Simulation summary

Q: What does Stillinger-Weber (force field) give for trigonal HgZn3STe3 in No. 156 (+0.8% (10-10) biaxial strain)?
A: The average volume per atom is 27 Å3/atom.

Q: What does HSE give for RhNbO4 in Cmmm?
A: The average volume per atom is 11 Å3/atom.

Q: What does r²SCAN give for hexagonal Hf2GaP in No. 194?
A: The average volume per atom is 19 Å3/atom.

Task: estimate the HSE result for orthorhombic SrCuZn2Ga in No. 44.
Answer: average volume per atom 20 Å3/atom

Task: estimate the r²SCAN result for 10H-silicon carbide in No. 156 ([0001] axis strained uniaxially by +0.5%).
Answer: average volume per atom 10 Å3/atom
In experiments on unstrained SiC (P3m1), the volume is 10.34 Å³/atom (diffraction).

Task: estimate the HSE result for trigonal Rh3Ag2Sb in No. 164 (+2.4% (0001) biaxial strain).
Answer: average volume per atom 16 Å3/atom

Q: What does r²SCAN give for orthorhombic ZrTiGe2O8 in No. 71?
A: The average volume per atom is 11 Å3/atom.

Q: What does GGA-PBEsol give for tetragonal LaAg3Si in No. 107?
A: The average volume per atom is 21 Å3/atom.

Task: estimate the optB88-vdW result for tetragonal Cs3AgAuCl2Br3 in No. 107.
Answer: average volume per atom 37 Å3/atom

Q: What does PET-OMat-S (machine-learned potential) give for tetragonal Fe3Si4 in No. 139?
A: The average volume per atom is 11 Å3/atom.

Task: estimate the r²SCAN result for orthorhombic Sr2SnS3Se in No. 40.
Answer: average volume per atom 28 Å3/atom

Task: estimate the r²SCAN result for chalcopyrite magnesium silicon nitride in No. 122 (+3% (001) biaxial strain).
Answer: average volume per atom 11 Å3/atom

Task: estimate the HSE result for B19 TiPt (-1% (001) biaxial strain).
Answer: average volume per atom 15 Å3/atom
In experiments on unstrained TiPt (Pm-3m), the volume is 16.26 Å³/atom (diffraction).

Task: estimate the MS1 result for cubic FrCsBaSrF6 in No. 216.
Answer: average volume per atom 24 Å3/atom

Task: estimate the GGA-PBEsol result for rhombohedral Al5P3BiSb in No. 160.
Answer: average volume per atom 24 Å3/atom

Task: estimate the PET-OMat-S (machine-learned potential) result for Pb4MgS3Se2 in I4mm.
Answer: average volume per atom 27 Å3/atom

Task: estimate the rVV10 result for monoclinic Ge4F4I3Br in No. 8.
Answer: average volume per atom 25 Å3/atom

Q: What does vdW-DF-C09 give for LaZnAs in P3m1?
A: The average volume per atom is 23 Å3/atom.

Task: estimate the r²SCAN result for tetragonal Mo2Ru3 in No. 139.
Answer: average volume per atom 15 Å3/atom

Task: estimate the GGA-PBEsol result for orthorhombic Al3N2P in No. 44 (+1.6% (001) biaxial strain).
Answer: average volume per atom 13 Å3/atom

Q: What does PET-OMat-S (machine-learned potential) give for L1₂-ordered Pt3Ag ([110] axis strained uniaxially by +2%)?
A: The average volume per atom is 16 Å3/atom.
Experiment gives unstrained Pt3Ag (Pm-3m) a volume of 14.83 Å³/atom (diffraction).

Task: estimate the DFT-LDA result for tetragonal NbRh in No. 123 (+0.8% (100) biaxial strain).
Answer: average volume per atom 15 Å3/atom
As measured, unstrained NbRh (P4/mmm) has a volume of 15.38 Å³/atom (diffraction).

Task: estimate the optB88-vdW result for orthorhombic TiRu2IrAl2 in No. 65.
Answer: average volume per atom 14 Å3/atom

Q: What does GGA-PBEsol give for orthorhombic ordered Ti0.75Zr0.25 in No. 25?
A: The average volume per atom is 18 Å3/atom.

Task: estimate the MACE-MPA-0 (machine-learned potential) result for trigonal Ca3Mg2Cu2P4 in No. 164.
Answer: average volume per atom 20 Å3/atom

Task: estimate the CHGNet 0.3.0 (machine-learned potential) result for monoclinic Al2In2PAs3 in No. 12 (+2.4% (001) biaxial strain).
Answer: average volume per atom 22 Å3/atom

Q: What does r²SCAN give for HgZrPd in P4/nmm?
A: The average volume per atom is 20 Å3/atom.

Task: estimate the r²SCAN result for tetragonal CaNiSn2Ge in No. 107.
Answer: average volume per atom 22 Å3/atom

Q: What does r²SCAN give for Al2Sn2Se3S in Fmm2?
A: The average volume per atom is 26 Å3/atom.

Task: estimate the SCAN+rVV10 result for LiMgP in R-3m.
Answer: average volume per atom 18 Å3/atom

Task: estimate the r²SCAN result for hexagonal BaNi3Cu2 in No. 191.
Answer: average volume per atom 15 Å3/atom

Q: What does HSE give for rhombohedral KMg2Cd2Bi3 in No. 166?
A: The average volume per atom is 33 Å3/atom.